Computed values

crystal	space group	case	functional	remark	maximum zone-center phonon frequency (no LO-TO splitting) [cm^-1]	experimental value
Nb2PbC	P6_3/mmc	-	vdW-DF2	without LO-TO splitting	561	-
Mg2CdSc6In3	C2/m	-	HSE	without LO-TO splitting	284	-
Hf3Nb5Ru4	I4/mmm	-1% uniaxial strain along [001]	SevenNet-l3i5 (machine-learned potential)	without LO-TO splitting	167	-
Ag4SnSb	P4mm	-	MACE-MPA-0 (machine-learned potential)	without LO-TO splitting	128	-
LaOsSi3	I4mm	using the LaFeSi3 cell parameters	GGA-PBEsol	without LO-TO splitting	441	-
SrCaMgS3	C2/c	using the SrCaMgSe3 cell parameters	r²SCAN	without LO-TO splitting	257	-
Cd2GeSe4	I-4	-	GGA-PBEsol	without LO-TO splitting	277	-
Al2PAs	R-3m	under biaxial strain of +1.6% in the (0001) plane	GGA-PBEsol	without LO-TO splitting	343	-
Ag4Cd	Immm	-	PET-MAD-S 1.6 (machine-learned potential)	without LO-TO splitting	142	-
Hf2PtNiGe2	R3m	-	GGA-PBEsol	without LO-TO splitting	248	-
L12 Pd3Sn	Pm-3m	+1.5% biaxial strain in the (111) plane, other dimensions held	r²SCAN	without LO-TO splitting	185	-
zinc-blende GaN	-	-	GGA-PBEsol	without LO-TO splitting	537	highest zone-centre phonon 552 cm⁻¹
Cd4SnTe5	I4/mmm	using the Ca4SnTe5 cell parameters	MACE-MPA-0 (machine-learned potential)	without LO-TO splitting	77	-
MgZn2Hg2Te5	Imm2	-	r²SCAN	without LO-TO splitting	280	-
Co8N	Fm-3m	-	GGA-PBEsol	without LO-TO splitting	608	-
Ti2S	P6_3/mmc	-	GGA-PBEsol	without LO-TO splitting	371	-